DFT results

Task: estimate the PBE+D3(BJ) result for W3MoTe8 (space group Pm) (at 2 GPa).
Answer: lattice constant a 6.254 Å, lattice constant b 3.467 Å, lattice constant c 13.12 Å, density 9.742 g/cm³, mean distance to the nearest neighbour 2.730 Å and shortest distance from W to its first shell of neighbours 2.704 Å

Q: What does DFT (r2SCAN) give for K<sub>2</sub>SnBr<sub>6</sub> (potassium hexabromostannate) (space group P2<sub>1</sub>/c, monoclinic)?
A: The lattice constant a is 7.456 Å, the lattice constant b is 7.698 Å, the lattice constant c is 12.86 Å, the density is 3.711 g/cm³, the mean distance to the nearest neighbour is 2.787 Å and the β of the conventional cell is 124.9 °.
In experiments on it, a = 7.435, b = 7.437 Å (single crystal, single-crystal X-ray diffraction, on the paper's own axes). In experiments on K2SnBr6 (phase not stated), the density is 3.783 g/cm³.

Q: What does DFT (PBEsol) give for Sc2BiAlO6 (space group R3) (-2% uniaxial strain along [0001])?
A: The lattice constant a is 5.367 Å, the lattice constant c is 14.03 Å, the density is 6.005 g/cm³, the mean distance to the nearest neighbour is 2.002 Å, the shortest distance from Al to its first shell of neighbours is 1.937 Å and the longest distance from Al to its first shell of neighbours is 1.974 Å.

Task: estimate the DFT (r2SCAN) result for SnSi<sub>4</sub>Ge<sub>5</sub> (space group Imm2, orthorhombic) (-2% biaxial strain parallel to (001)).
Answer: lattice constant a 3.915 Å, lattice constant b 19.59 Å, lattice constant c 5.736 Å, density 4.486 g/cm³, mean distance to the nearest neighbour 2.397 Å and shortest distance from Si to its first shell of neighbours 2.370 Å

Task: estimate the DFT (PBE) result for zinc blende boron phosphide.
Answer: lattice constant a 4.548 Å, density 2.949 g/cm³, mean distance to the nearest neighbour 1.970 Å, shortest distance from B to its first shell of neighbours 1.970 Å and longest distance from B to its first shell of neighbours 1.970 Å
Measurements on it find a = 4.538 Å (zincblende, 298 K) and a density of 2.97 g/cm³ (sphalerite, theoretical (X-ray) density).

Task: estimate the DFT (PBE) result for Fe<sub>2</sub>IrNi<sub>5</sub> (space group I4/mmm, tetragonal) (under an applied pressure of 4 GPa).
Answer: lattice constant a 5.049 Å, lattice constant c 7.230 Å, density 10.77 g/cm³, mean distance to the nearest neighbour 2.524 Å, shortest distance from Ir to its first shell of neighbours 2.524 Å and longest distance from Ir to its first shell of neighbours 2.540 Å

Task: estimate the DFT (PBEsol) result for Li<sub>2</sub>PdAl (space group F-43m, cubic).
Answer: lattice constant a 6.035 Å, density 4.450 g/cm³ and mean distance to the nearest neighbour 2.613 Å
In the lab, it shows a = 6.033 Å (diffraction).

Task: estimate the DFT (PBE) result for L12 LaPb3 (space group Pm-3m).
Answer: lattice constant a 4.976 Å, density 10.25 g/cm³ and mean distance to the nearest neighbour 3.519 Å
In experiments on LaPb3 (Pm-3m), a = 4.89 Å (L1_2).

Task: estimate the DFT (PBEsol) result for monoclinic HfO2 (space group P21/c) (+1.5% biaxial strain in the (001) plane).
Answer: lattice constant a 5.154 Å, lattice constant b 5.234 Å, lattice constant c 5.185 Å, density 10.15 g/cm³, mean distance to the nearest neighbour 2.087 Å and shortest distance from Hf to its first shell of neighbours 2.057 Å
Experimentally, HfO2 (P21/c) has a = 5.116, b = 5.172, c = 5.295 Å (on the paper's own axes). Experimentally, unstrained HfO2 (monoclinic, baddeleyite type, P21/c) has a density of 10.108 g/cm³ (298 K, X-ray density).

Task: estimate the DFT (PBE) result for Ni<sub>15</sub>Al<sub>4</sub>Ge (space group P4/mmm, tetragonal).
Answer: lattice constant a 3.558 Å and lattice constant c 17.80 Å

Task: estimate the DFT (PBEsol) result for Pb<sub>2</sub>HfTiO<sub>6</sub> (space group I4/m, tetragonal) (+1.6% biaxial strain parallel to (001)).
Answer: lattice constant a 5.728 Å, lattice constant c 7.984 Å, density 9.341 g/cm³, mean distance to the nearest neighbour 2.118 Å, shortest distance from Hf to its first shell of neighbours 2.052 Å and longest distance from Hf to its first shell of neighbours 2.089 Å

Task: estimate the PBE+D3(BJ) result for WMo<sub>3</sub>S<sub>8</sub> (space group Imm2, orthorhombic) (-2.25% biaxial strain parallel to (010)).
Answer: lattice constant a 3.079 Å, lattice constant b 24.35 Å, lattice constant c 5.333 Å, density 6.048 g/cm³, mean distance to the nearest neighbour 2.386 Å and shortest distance from W to its first shell of neighbours 2.387 Å